First-principles data

PET-OMAD-S (machine-learned potential) gives fcc Ca (space group Fm-3m) a Voigt–Reuss–Hill shear modulus of 8.32 GPa, a VRH-averaged elastic modulus E of 21.58 GPa, a c11 of 22.20 GPa, a c12 of 15.45 GPa, a c44 of 14.99 GPa and a νH of 0.297. Measurements on it find a shear modulus of 7.35 GPa, a Young's modulus of 20 GPa (fcc), a C11 of 27.8 GPa (inelastic neutron scattering), a C12 of 18 GPa, a C44 of 16.3 GPa (inelastic neutron scattering) and a Poisson's ratio of 0.305 (fcc (A1), 348 K). r2SCAN+D3(BJ) gives AgNCO (space group Cmcm) a calculated lowest direct bandgap of 2.514 eV. BLYP gives Al2B (space group R-3m) a volume of 13.4 Å^3/atom. r2SCAN meta-GGA gives Ti2RuZn (space group P4/mmm) a basal-plane ρe-ph at room temperature of 25.97 μΩ·cm, a phonon-limited electrical resistivity ρc at room temperature of 20.88 μΩ·cm, an electron-phonon coupling strength λ of 0.185 and a conduction-electron mean free path at room temperature of 10.02 nm.